Calculated properties

Q: What does optPBE-vdW give for In2 N1 Sn1 (P63/mmc)?
A: The E_form is 0.23 eV/atom.

Q: What does SCAN give for O6 Y2 Zn3 (R3m)?
A: The calculated E_gap is 1.88 eV.

Task: estimate the PBEsol+DMFT result for L12 TiCo3 (+2.4% [111] uniaxial strain).
Answer: calculated E_gap 0.00 eV

Q: What does HLE17 give for Bi2 Ni1 Ru1 Ti2 (I-42d) (same cell size and shape as Zr2RuNiBi2)?
A: The calculated E_gap is 0.24 eV.

Q: What does SevenNet-l3i5 (machine-learned potential) give for Cl1 La2 N1 O1 (P3m1)?
A: The average volume per atom is 21.6 A^3/atom.

Task: estimate the EAM (force field) result for Fe2Ni9Cu (P4/mmm).
Answer: lowest optical phonon frequency at Γ (imaginary shown as negative) 107.8 cm⁻¹

Task: estimate the PBEsol+DMFT result for S4 Sn3 Te4 Ti1 (C2) ((100) in-plane biaxial strain of -1.5%).
Answer: calculated E_gap 0.00 eV

Q: What does LDA give for Heusler TiRu2Ga (Fm-3m)?
A: The DOS within ~0.2 eV of E_F is 0.865 states/eV per atom and the mean carrier speed at the Fermi energy is 3.420 10⁵ m/s.

Q: What does PBEsol give for Cl1 F1 H8 N2 (F-43m) (at a pressure of 5 GPa)?
A: The average volume per atom is 6.7 A^3/atom.

Task: estimate the PBEsol result for Ir4CoAl5 (P4/mmm) (-1.2% biaxial strain in the (001) plane).
Answer: average volume per atom 12.8 A^3/atom

Q: What does HSE06+D3(BJ) give for Mo3 S2 Te4 (P3m1) (at a pressure of 3 GPa)?
A: The average volume per atom is 20.3 A^3/atom.

Q: What does HISS give for Bi3 Co1 La2 Rh4 (P-4m2)?
A: The magnetization M is 0.31 μB per atom.

Task: estimate the OFR2 result for Mo3 Se5 Te3 Ti1 (Cm) (remark: doubtful: it includes the strain energy of another functional's geometry).
Answer: E_form -0.61 eV/atom

Task: estimate the LDA result for Al4 As1 Ga2 P5 (Cm) (remark: doubtful: it includes the strain energy of another functional's geometry).
Answer: E_form -0.51 eV/atom

Q: What does HSE06 give for Hf1 Ni1 Si3 (P2/m) ((100) in-plane biaxial strain of -0.8%)?
A: The calculated E_gap is 0.00 eV.

Task: estimate the r²SCAN result for Cu1 S1 (R3m).
Answer: density ρ 4.604 g/cm^3, mean nearest-neighbour (NN) spacing 2.234 Å, unit cell dimension a 3.604 Å, c-axis lattice parameter 27.58 Å and mean S-site bond distance (CN = 4) 2.239 Å
As measured, Cu1 S1 (covellite, P63/mmc) has a density of 4.6 g/cm³.

Q: What does GFN1-xTB (tight binding) give for CuAu-ordered Ga2PAs (P-4m2) (under biaxial strain of +2% in the (001) plane, other dimensions fixed)?
A: The E_strain is 7.790 meV/atom and the average in-plane stress (tensile positive) is 2.574 GPa.

Task: estimate the r²SCAN result for Li1 S1 (F-43m).
Answer: density ρ 1.613 g/cm^3, mean nearest-neighbour (NN) spacing 2.354 Å, unit cell dimension a 5.436 Å and shortest Li nearest-neighbor distance 2.354 Å

Task: estimate the PET-MAD-S 1.6 (machine-learned potential) result for As1 Ge2 La4 Ni4 P1 (Imm2) (+0.8% [010] uniaxial strain).
Answer: average volume per atom 20.5 A^3/atom

Task: estimate the r²SCAN result for Rh7Sn3 (C2/m) (at 9 GPa).
Answer: DOS within ~0.2 eV of E_F 0.549 states/eV per atom

Q: What does r²SCAN give for Ga1 N5 Sc4 (R-3m)?
A: The density ρ is 4.801 g/cm^3, the mean nearest-neighbour (NN) spacing is 2.220 Å, the unit cell dimension a is 3.162 Å, the c-axis lattice parameter is 38.29 Å and the mean Ga-site bond distance (CN = 6) is 2.173 Å.

Task: estimate the HSE06+D3(BJ) result for Cl3 V1 (C2/m).
Answer: calculated E_gap 2.53 eV
Measurements on Cl3 V1 (R-3) find a band gap of 2.08 eV (film, 1 layer, 4.3 K, scanning tunnelling spectroscopy).

Q: What does r2SCAN+SOC give for FeRhCu2 (P4/mmm)?
A: The DOS within ~0.2 eV of E_F is 0.604 states/eV per atom, the maximum atom-resolved spin moment is 3.335 μB and the max. abs. orbital moment on a single atom is 0.057 μB.

Task: estimate the r2SCAN0 result for Se1 Sn3 Te2 (P-3m1) (ordered, space group P3m1, 17% unlike pairs) (remark: doubtful: it includes the strain energy of another functional's geometry).
Answer: relative energy vs. the P-3m1 ordering with 33% heteroatomic pairs -0.388 meV/atom

Task: estimate the PBEsol result for Ag2 O4 U1 (Cmmm) (remark: doubtful).
Answer: average electronic part of the relative permittivity 6.102 and n_∞ (orientational average) 2.470

Q: What does HSE06 give for Ni1 O3 Ti1 (R32) (ordered, space group R32, 75% unlike pairs)?
A: The calculated E_gap is 3.28 eV.

Task: estimate the MACE-MPA-0 (machine-learned potential) result for B2 Fe1 Ir1 Y1 (I-4m2).
Answer: lowest optical phonon frequency at Γ (imaginary shown as negative) 116.0 cm⁻¹

Task: estimate the WC result for Cu1 Sb1 Sr2 (Fm-3m).
Answer: average volume per atom 28.9 A^3/atom

Task: estimate the MACE-MPA-0 (machine-learned potential) result for Au2B2S2TeSe (C2).
Answer: shear modulus (VRH average) 21.45 GPa, Hill-averaged Young's modulus 58.06 GPa, ν (Hill average) 0.353, longitudinal wave velocity of the polycrystalline aggregate 3.606 km/s, transverse sound velocity v_t of the polycrystalline aggregate 1.718 km/s and Θ_D (elastic) 213.4 K

Q: What does r2SCAN+rVV10 give for C12H4I4O2S4 (P-1) ((100) in-plane biaxial strain of +0.5%)?
A: The E_strain is 0.078 meV/atom and the average in-plane stress (tensile positive) is 0.167 GPa.

Q: What does r²SCAN give for As3 Hg2 Sr2 (C2/m)?
A: The average volume per atom is 26.8 A^3/atom.

Task: estimate the LDA result for Co3 Ge2 Se2 (R-3m) (same cell size and shape as Co3Ge2S2).
Answer: calculated E_gap 0.00 eV